DFT results

formula	space group	case	experiment	method	remark	result
Sb₄SSe₃Te₂	#160	-	-	HSE06+D3	-	calculated lowest direct bandgap 0.717 eV; direction-averaged hole mass m_h (harmonic mean) 1.696 m_e
GaAlPAs	#156	-	-	QSGW	-	calculated lowest direct bandgap 2.492 eV
SrPbHgO₂Cl₂	#8	-	-	WC	-	calculated lowest direct bandgap 2.811 eV
CuAgSb₂Se₄	#31	constrained to the CuAgSb₂S₄ lattice	-	optB88-vdW	-	calculated lowest direct bandgap 0.793 eV
ordered Si₀.₅Ge₂.₅N₄	#6	+5.4% shear, axes [001] and [010]	-	M06-2X	-	calculated lowest direct bandgap 7.489 eV
beta-V₂O₅	#11	-	V2O5 (Pmmn): smallest direct gap 2.3 eV (powder, diffuse reflectance)	HSE06+D3(BJ)	-	calculated lowest direct bandgap 3.147 eV
InAl₅As₃P₃	#156	-	-	r2SCAN50	-	calculated lowest direct bandgap 4.559 eV
Pb₂MoO₅	#107	-	-	QSGW	-	calculated lowest direct bandgap 4.758 eV
rock-salt CsH	Fm-3m	-	band gap 4.4 eV (at zero pressure)	r2SCAN+rVV10	-	calculated lowest direct bandgap 2.538 eV
KBrCl6	C2/m	+3% shear strain between [100] and [010]	-	revPBE0	doubtful: the step to a band edge, which was taken from another method's bands, may not hold here	calculated lowest direct bandgap 4.114 eV
K₂LaYO₄	#10	-	-	HSE	-	calculated lowest direct bandgap 5.106 eV; 50th-percentile optical transition energy 10.86 eV
MgCdZn5O7	R3m	at 10 GPa	-	r²SCAN	-	calculated lowest direct bandgap 0.841 eV
MgZn5S6	C222	-3% uniaxial strain along [001], other dimensions held	-	HSE	-	calculated lowest direct bandgap 3.614 eV; direction-averaged hole mass m_h (harmonic mean) 0.490 m_e; 50th-percentile optical transition energy 7.723 eV
Ag₄In₄S₆TeSe	#1	-	-	r²SCAN	-	calculated lowest direct bandgap 0.686 eV
Al₂SSe₂	#109	under uniaxial strain of -2.4% in the [110] direction	-	PBE0	-	calculated lowest direct bandgap 4.273 eV
Mg₂TiSiN₄	#31	biaxially strained by +0.5% in the (001) plane	-	DD-RSH-CAM	-	calculated lowest direct bandgap 5.117 eV